Calculated properties

With r2SCAN+D3(BJ)-ATM+SOC, we obtain for a sheet of CaHI (calcium hydride iodide) (with the lattice vectors of CaHBr) a calculated lowest direct bandgap of 3.776 eV.
In experiments on YNbO4 (C2/c), the band gap is 4.4 eV (transmittance). Calculations on YNbO4 (Cmmm) with HSE06@PBE yield a calculated lowest direct bandgap of 4.450 eV.
Calculations on AlPS4 (aluminium thiophosphate) (P-42c, no. 112) ((001)-plane biaxial strain: +2.4%) with DFT-HSE06 yield a calculated lowest direct bandgap of 3.882 eV.
In experiments on unstrained TiO2 (anatase, I41/amd), the smallest direct gap is 3.98 eV (experiment quoted from earlier work). Calculations on TiO2 (P3221) (on the lattice of SnO2) with HSE03 yield a calculated lowest direct bandgap of 5.019 eV.